[r²SCANh] Zn₁₅SrS₁₆ [Pc]: ρ = 4.06 g/cm^3
[an estimate of Ce³⁺'s light (r²SCAN+U ΔSCF and a learned potential's force constants)] monticellite (MgCaSiO₄): estimated Stokes shift for trivalent cerium = 0.30 eV, estimated spectral width of each of the two luminescence bands of trivalent cerium at 300 K = 237 meV